Simulation summary

formula & space group & theory & theoretical smallest direct gap [eV] & lab value \\
\hline
InTe & P-6m2 & PBE+D3 & 0.201 & InTe (tetragonal TlSe-type, I4/mcm): band gap = 0.4 eV (77 K, scanning tunnelling spectroscopy) \\